First-principles data

Crystal & Space group & Case & measured & Functional & Remark & Result \\
\hline
V6Mg4N12Te & I-43m, cubic & - & - & r²SCAN & - & ρ 3.25 g/cc; decomposition energy ΔEd (compound minus competing phases) 90 meV atom⁻¹; cohesive energy per atom 5.10 eV/atom \\
yttrium nitride Y4N3 & I-43m, cubic & spin-orbit: if heavy & - & r²SCAN & - & logarithmic moment ω_log of the Eliashberg spectral function at the r2SCAN level, after any spin-orbit correction 31.7 meV; λep⟨(ħω)²⟩ in r²SCAN, including any correction for spin–orbit coupling 402 meV² \\
rock-salt ScAs & Fm-3m & no spin & ScAs (Fm-3m): formation enthalpy -268 kJ/mol (298 K) & r²SCAN & - & E_f -1.59 eV/atom \\
Tl2GeTe4 & Pnma & - & - & r2SCAN+rVV10 & - & ρ 7.05 g/cc; decomposition energy ΔEd (compound minus competing phases) 29 meV atom⁻¹; cohesive energy per atom 2.87 eV/atom \\
hafnon (hafnium orthosilicate) & - & temperature: 300 & thermal conductivity 11 W/(m K) (polycrystal, 295 K) & r²SCAN & - & maximum directional lattice thermal conductivity at 300 K from the Boltzmann transport equation with r2SCAN 22.20 W/m·K; mean κ_lat at 300 K with no phonon–isotope scattering (r2SCAN phonon BTE) 20.41 W/m·K; Γ_4ph/Γ_total of heat-carrying phonons at 300 K (r2SCAN, BTE) 3.3 %; phonon mean free path at 50% cumulative lattice thermal conductivity at 300 K (BTE, r2SCAN) 89.3 nm; aa component of the lattice thermal conductivity tensor at 300 K (BTE with r2SCAN force constants) 19.31 W/m·K; lattice contribution to the thermal conductivity along b at 300 K (Boltzmann transport, r2SCAN meta-GGA) 19.31 W/m·K \\
TaP & P-6m2 & - & TaP (I41md): highest zone-centre phonon 411 cm⁻¹ (single crystal, Raman at room temperature) & r2SCAN, harmonic & - & frequency of the lowest-lying optic mode at the Brillouin-zone centre (r²SCAN, imaginary taken as negative) 325 cm^-1; highest q = 0 phonon frequency from the analytic part of the r2SCAN dynamical matrix 367 cm^-1; lowest wavenumber of the cell-doubling phonons calculated with r2SCAN (negative if imaginary) 108 cm^-1; frequency of the leading phonon instability in r²SCAN (negative, 0 if no mode is unstable) 0 cm^-1; highest lattice vibrational frequency from the r2SCAN meta-GGA 410 cm^-1; average phonon frequency (r2SCAN) 257 cm^-1 \\
HgZnTe2 & P-4m2 & - & - & perturbation theory (r2SCAN) & - & ε∞ (AMSET input) 10.6 \\
La3CuO6 & P2/m & (110) surface & - & r2SCAN+U+rVV10 & - & surface energy per unit area 0.98 J/m² \\
beryllium hafnium nitride BeHfN2 & P3m1, trigonal & - & - & r²SCAN & - & high-frequency dielectric constant ε∞ (r2SCAN) 6.92 \\
barium osmium arsenide BaOs2As2 & I4/mmm, tetragonal & gap: HSE06 & - & Meep, on r2SCAN & - & mask-induced best-focus difference between two pitches 5.8 nm; dense-line contrast of the mask 98.0 % \\
CuTe2 & Imm2 & - & - & PBEsol & - & ρ 6.11 g/cc; decomposition energy ΔEd (compound minus competing phases) 158 meV atom⁻¹; total density of states (TDOS) at EF 0.53 per eV per atom \\
bismuth ruthenium iridium oxide Bi4Ru3IrO14 & R-3m, rhombohedral & (10-11) face & - & r²SCAN & - & surface energy per unit area 0.94 J/m² \\
CsHgAlSe3 & C2/c & temperature: 300 & - & r²SCAN & - & r2SCAN BTE lattice thermal conductivity along c at 300 K 0.46 W/m·K \\
AlZnBe4Cu3Ni5 & P4mm, tetragonal & - & - & r²SCAN & - & E_f -0.34 eV/atom \\
potassium gallium selenide KGaSe2 & I-4m2, tetragonal & - & - & r²SCAN & - & calculated Kane energy parameter of the lowest vertical band-to-band transition 1.99 eV \\
cubic aluminum antimonide & - & carriers: holes & - & PBEsol, with the gap widened to HSE06's & - & electronic part of the relative permittivity after widening the bandgap to that of HSE06 10.5; static relative permittivity εr with the bandgap opened to match HSE06 11.8 \\
tantalum niobium boride Ta2NbB2 & P4/mbm, tetragonal & (210) face & - & r²SCAN & - & work function φ 4.41 eV \\
potassium sodium copper sulfide KNaCu6S4 & P-3m1, trigonal & - & - & an optimally tuned hybrid (PBE-based, with a spin-orbit correction) & - & calculated difference between the minimum direct gap and the fundamental gap with the optimally tuned hybrid functional 0.00 eV \\
Cs2Rb8Cr11Te16 & Cm & (010) surface & - & r²SCAN & - & ionization potential 2.98 eV \\
neodymium hafnium sulfide NdHf3S6 & I41/amd, tetragonal & - & - & r2SCAN+rVV10 & 4f moments left out & net spin moment 0.00 μB/atom \\
technetium osmium aluminum germanide TcOs2Al3Ge2 & P4/mmm, tetragonal & - & - & r²SCAN & - & volume per atom 13.9 Å³/atom \\
Ag2Ti2VO10P & C2, monoclinic & (100) face & - & r2SCAN+rVV10 & - & surface energy per unit area 0.70 J/m² \\
intermetallic Sc2TcAl & Fm-3m, cubic & - & - & r²SCAN & - & B0 115 GPa \\
AcLaO2Te & Pmmn, orthorhombic & - & - & r2SCAN+rVV10 & - & ρ 7.52 g/cc; decomposition energy ΔEd (compound minus competing phases) 5 meV atom⁻¹; cohesive energy per atom 6.58 eV/atom \\